TASK gives the (100) face of monoclinic thallium hexafluoroantimonate (TlSbF6) [C2/m] (film 7.6 angstroms in thickness) a valence band maximum below the vacuum level of 9.40 eV.
HSE06 predicts that the orthorhombic SrIrO3 (001) surface (film 11.0 angstroms in thickness) has a calculated E_g (direct) of 0.499 eV.
r2SCAN+D3(BJ) predicts that a neutral Cl vacancy in a sheet of LaH2Cl (72-atom cell) (remark: doubtful) has a conduction band minimum below the vacuum level of 3.77 eV.
SCAN+rVV10 predicts that the (010) surface of Sr2ZnNBi [P21/m] (8.4 Å film) has a conduction band minimum below the vacuum level of 2.98 eV.
r2SCAN+SOC predicts that the trigonal Nb3 Sn2 V4 (11-20) surface [P-3m1] (film 4.5 angstroms in thickness) has a mean density of states in a window of roughly ±0.2 eV centred on E_F of 1.101 states/eV per atom.
HSE06 predicts that a neutral Cd interstitial in Cd5ZnS3Se3 [Pm] (24-atom cell, from the pure elements) (remark: doubtful: it includes the strain energy of another functional's geometry) has a formation energy of 3.01 eV.
r²SCAN gives a neutral Au-on-In antisite in AuCu4In [F-43m] (24-atom cell, from the pure elements) a formation energy of 0.36 eV.
HSE06 predicts that the cubic Cu1 Sn2 (111) surface [Fm-3m] (film 11.1 angstroms in thickness) has a calculated band gap of 0.00 eV.
r2SCANh predicts that wurtz-stannite Ag2CdSnS4 has a calculated largest spacing between adjacent energy levels near the Fermi level of 1.405 eV and a calculated energy separation between the highest filled and lowest empty states of 1.405 eV.
HSE06 predicts that the tetragonal Cd2 Se5 Zn3 (100) surface [I-4m2] (film 4.1 angstroms in thickness) has a conduction band minimum below the vacuum level of 3.30 eV.
v2-sregTM predicts that the tetragonal C2 Cr1 Ta1 (110) surface [P4/mmm] (film 4.3 angstroms in thickness) has a mean density of states in a window of roughly ±0.2 eV centred on E_F of 0.642 states/eV per atom.
HSE06+D3 gives beta-PbO [Pbcm] a calculated band gap of 3.06 eV. Experiment gives it a band gap of 2.7 eV (at an unstated temperature).
PBEsol gives the (100) surface of PtSi2 [Pnnm] (11.3 Å film) a surface energy γ of 2.15 J/m².
PBEsol gives tantalum-site zirconium in orthorhombic tantalum monoboride (TaB) [Cmcm] (1 of 14 replaced) a substitution energy of 0.23 eV.
PBEsol gives a neutral nickel monovacancy in monoclinic Ge1 Ni1 P3 [Cc] (30-atom simulation cell) a mean density of states in a window of roughly ±0.4 eV centred on E_F of 0.273 states/eV per atom.
PBEsol predicts that the (010) face of orthorhombic gallium niobate (GaNbO4) [Pnc2] (film 4.7 angstroms in thickness) has a surface energy γ of 1.02 J/m².
HISS predicts that a sheet of Bi2PoSe2 [R3m] (2 layers) has a m_e* of 0.10 mₑ.
r2SCAN+rVV10 gives the (100) surface of CsAgBr2 [P4/nmm] (10.4 Å film) a surface energy γ of 0.25 J/m².
PET-OMat-S (machine-learned potential) gives tetragonal Ag3 Y4 Zn1 [P4/mmm] a K_0 of 63 GPa.
rev-vdW-DF2 predicts that the neutral fluorine self-interstitial in tetragonal F6 Na1 Pd1 Tl2 [I4/mmm] (30-atom simulation cell) has a mean density of states in a window of roughly ±0.4 eV centred on E_F of 0.294 states/eV per atom.
HSE12s gives tetragonal Pt1 Rh1 [I41/amd] a mean density of states in a window of roughly ±0.4 eV centred on E_F of 1.177 states/eV per atom.
OFR2 gives orthorhombic Ga1 Ge2 Ni2 [Pmmn] a mean density of states in a window of roughly ±0.2 eV centred on E_F of 0.345 states/eV per atom.
r²SCAN gives a (11-20) film of Ca2 Cu1 Mg2 (thickness ≈ 8 Å, indices referred to the ordered cell) a WF of 3.39 eV.
HISS predicts that a (100) film of Ba2TiSe4 (about 7 Å thick (on the ordered crystal's own axes), with S for the outermost Se) has a calculated E_g (direct) of 1.026 eV.